DFT-LDA predicts that NiSn (space group P63/mmc) has a volume per atom of 16.4 Å³/atom. Measurements on NiSn (P63/mmc) find a volume of 18.18 Å³/atom (diffraction).

SCAN+rVV10 predicts that triclinic Mg$_{6}$SO$_{3}$Se$_{2}$ (space group P1) has a volume per atom of 17.0 Å³/atom.

HSE06 hybrid DFT predicts that orthorhombic SnBa$_{2}$Ge (space group Amm2) (+1.5% biaxial strain parallel to (001)) has a volume per atom of 37.2 Å³/atom.

GGA-PBEsol predicts that HfAg2In (space group Fm-3m) has a volume per atom of 18.6 Å³/atom.